Calculated properties

ordered NbAs1.5P0.5 [Cm, No. 8]
functional: PBEsol
transverse speed of sound in a polycrystal: 3.749 km/s
elastic Debye temperature: 479.1 K

half-Heusler lithium zinc phosphide
functional: PET-MAD-S 1.6+D3(BJ) (machine-learned potential)
volume: 15 Å³ per atom
measured: volume = 16.08 Å³/atom (diffraction)

Pb3CdS4 [R-3m, No. 166]
functional: PET-OMAD-S (machine-learned potential)
bulk modulus: 60 GPa

Mg2Si [Fm-3m], -2.25% uniaxial strain along [110]
functional: PBEsol
volume: 21 Å³ per atom
measured: unstrained Mg2Si (Fm-3m): volume = 21.22 Å³/atom (diffraction)

rock-salt magnesium oxide
functional: PET-OMat-S+D3(BJ) (machine-learned potential)
bulk modulus: 157 GPa
measured: bulk modulus = 160 GPa (NaCl-type cubic, powder, 300 K, synchrotron XRD in diamond-anvil cell)

ordered Si0.5Ge0.5 [P3m1, No. 156]
functional: PET-OMAD-S (machine-learned potential)
shear modulus (Hill average): 45.58 GPa
Young's modulus (Hill average): 114.0 GPa
elastic constant C11: 144.7 GPa
elastic constant C12: 46.81 GPa
elastic constant C13: 37.48 GPa
elastic constant C33: 151.9 GPa

YTlSe2 [R-3m, No. 166]
functional: PBEsol
elastic constant C33: 77.84 GPa
elastic constant C44: 31.12 GPa
Poisson's ratio (Hill average): 0.256
longitudinal speed of sound in a polycrystal: 3.438 km/s
transverse speed of sound in a polycrystal: 1.968 km/s
elastic Debye temperature: 214.9 K

HfNbN2 [P-6m2, No. 187]
functional: LDA
elastic Debye temperature: 602.7 K

ordered Mg0.5Hg0.5S [P-4m2, No. 115], uniaxial [001] strain of -2%
functional: RPBE+SOC
calculated smallest direct gap: 1.335 eV

GeSSe [P3m1, No. 156], uniaxial [0001] strain of -0.5%
functional: PET-OMat-S+D3(BJ) (machine-learned potential)
volume: 21 Å³ per atom

alpha-Sn [Fd-3m]
functional: PBE
density of states within about 0.2 eV of the Fermi level: 0.082 states/eV per atom

A15 Mo3Ge
functional: PBEsol
density: 10.10 g/cm³
mean distance to the nearest neighbour: 2.528 Å
lattice constant a: 4.912 Å
mean distance from Ge to its 12 nearest neighbours: 2.746 Å
measured: density = 9.7 g/cm³ (cubic), a = 4.933 Å (A15)

hexagonal rhenium diboride
functional: PET-OMAD-S (machine-learned potential)
bulk modulus: 323 GPa
measured: bulk modulus = 383 GPa (hexagonal ReB2 type, 295 K, resonant ultrasound spectroscopy)

TiWRhCu [P4mm, No. 99]
functional: r²SCAN
density of states within about 0.2 eV of the Fermi level: 0.689 states/eV per atom
mean Fermi velocity: 2.844 10⁵ m/s
Drude plasma energy (mean over directions): 3.711 eV
Drude plasma energy (in the basal plane): 4.065 eV
Drude plasma energy (along c): 2.875 eV
resistivity times mean free path, ρλ (mean over directions): 12.75 10⁻¹⁶ Ω m²

TaHf2N3 [P-6m2]
functional: PBEsol
density: 14.20 g/cm³
mean distance to the nearest neighbour: 2.239 Å
lattice constant a: 3.009 Å
lattice constant c: 8.647 Å
mean distance from the Hf site to its 6 nearest neighbours: 2.278 Å

ordered MgS0.5Se0.5 [P3m1, No. 156]
functional: GLLB-SC
calculated band gap: 5.4 eV